Calculated properties

When InScN$_{2}$ (space group #25) is calculated with B3LYP, the calculated band gap is 2.94 eV. We ran HSE06 on 2H-tungsten(IV) selenide and found that its calculated band gap is 1.44 eV. In the lab, it shows a band gap of 1.3 eV (2H, time-resolved ARPES). When fergusonite LaNbO4 (space group C2/c) (+3% biaxial strain in the (001) plane) is calculated with WC, the calculated band gap is 3.98 eV. In experiments on LaNbO4 (C2/c), the optical gap is 4.35 eV (from a fit that allows for excitons, at an unstated temperature, by diffuse reflectance, on a powder). When ZnHgCdSe$_{3}$ (space group #21) is calculated with HSE06@PBE, the calculated band gap is 1.00 eV.